{"compound": "In2NAs(100)", "space_group": "Pmn21", "system": "7.8 Å thin film", "method": "r²SCAN", "calculated smallest direct gap [eV]": 1.040}
{"compound": "ordered Al0.5In0.5N(11-20)", "space_group": "R-3m", "system": "9.2 Å thin film", "method": "rVV10", "remark": "doubtful: the gap is so narrow that the bands may be crossed or inverted", "calculated smallest direct gap [eV]": 0.021, "experiment": "Al0.5In0.5N (alloy, wurtzite, P63mc): optical gap 2.56 eV (film, sputtered on sapphire, degenerate n-type 10^20-10^21 cm-3, Burstein-Moss shifted)"}
{"compound": "KCaCO3F", "system": "(11-20) film, about 8 Å thick, with S for the outermost O", "method": "GGA-PBEsol", "calculated smallest direct gap [eV]": 3.462}
{"compound": "MgZnO2", "system": "(11-20) film, about 8 Å thick ({110} on the underlying cubic axes), with Hg for the outermost Zn", "method": "HSE06@PBE", "calculated smallest direct gap [eV]": 3.471}
{"compound": "HfNiSi(110)", "space_group": "F-43m", "system": "4.0 Å thin film", "method": "PW91", "calculated smallest direct gap [eV]": 0.333}
{"compound": "ordered Sn0.5Ge0.5(0001)", "space_group": "R-3m", "system": "H-terminated 7.1 Å slab", "method": "GGA-PBEsol", "remark": "doubtful: the gap is so narrow that the bands may be crossed or inverted", "calculated smallest direct gap [eV]": 0.128}
{"compound": "Janus PtSSe", "system": "2D sheet, 2-layer", "method": "GGA-PBE", "calculated smallest direct gap [eV]": 0.887}
{"compound": "Hf2ZrS6", "space_group": "R-3", "method": "LAK", "calculated smallest direct gap [eV]": 1.980}
{"compound": "BaSnS2", "space_group": "P21/c", "method": "GGA-PBEsol", "calculated smallest direct gap [eV]": 1.730, "experiment": "band gap 2.4 eV (monoclinic)"}
{"compound": "InAlSb2", "space_group": "P3m1", "system": "(11-20) surface, 6.7 Å film", "method": "r²SCAN", "calculated smallest direct gap [eV]": 1.184}
{"compound": "SnO", "space_group": "Pmn21", "method": "HSE06", "calculated smallest direct gap [eV]": 2.773, "experiment": "SnO (P4/nmm): smallest direct gap 2.5 eV"}
{"compound": "CuPt-ordered InGaAs2", "space_group": "R3m", "system": "(11-20) surface, 10.4 Å film", "method": "GGA-PBEsol", "calculated smallest direct gap [eV]": 0.797, "experiment": "bulk Ga0.5In0.5As (alloy, F-43m): band gap 0.75 eV"}
{"compound": "monoclinic sodium azide(100)", "system": "11.8 Å thin film", "method": "GGA-PBEsol", "calculated smallest direct gap [eV]": 4.192}
{"compound": "galena (lead sulfide)", "method": "LDA", "calculated smallest direct gap [eV]": 0.174, "experiment": "smallest direct gap 0.41 eV (rocksalt, 300 K)"}
{"compound": "PbFCl-type SrFI", "system": "2D sheet, 1L", "method": "LDA", "calculated smallest direct gap [eV]": 4.379}
{"compound": "LaTi2TaO8", "space_group": "I-4m2", "system": "(100) surface, 3.5 Å film", "method": "GGA-PBE", "calculated smallest direct gap [eV]": 2.839}
{"compound": "beta-germanium nitride", "method": "PBE+D3", "calculated smallest direct gap [eV]": 1.835}
{"compound": "Bi2Te2S", "space_group": "R3m", "method": "HSE06@PBE", "calculated smallest direct gap [eV]": 0.966, "experiment": "Bi2Te2S (R-3m): band gap 0.22 eV (polycrystal, from the Seebeck coefficient against temperature)"}
{"compound": "AlB2N3", "space_group": "I-4m2", "method": "GGA-PBE", "calculated smallest direct gap [eV]": 3.612}
{"compound": "BaCP2", "space_group": "R-3m", "method": "HSE06@PBE", "calculated smallest direct gap [eV]": 1.257}
{"compound": "YScInN3", "system": "(010)-oriented film, ≈7-Å-thick layer with the outermost Y substituted by Lu, indices in the ordered crystal's lattice basis", "method": "HSE06", "calculated smallest direct gap [eV]": 2.453}
{"compound": "zinc-blende Si0.5Ge0.5(110)", "space_group": "F-43m", "system": "H-terminated 11.9 Å slab", "method": "HSE06", "calculated smallest direct gap [eV]": 1.648}
{"compound": "ordered InTe0.5Se0.5", "space_group": "P63mc", "system": "2D sheet, 3-layer", "method": "HSE06", "calculated smallest direct gap [eV]": 1.252}
{"compound": "GaAlO3(11-20)", "space_group": "R-3", "system": "9.9 Å thin film", "method": "HSE06@PBE", "calculated smallest direct gap [eV]": 3.884, "experiment": "GaAlO3 (alloy, R-3c): band gap 6.45 eV (film, XPS energy-loss onset)"}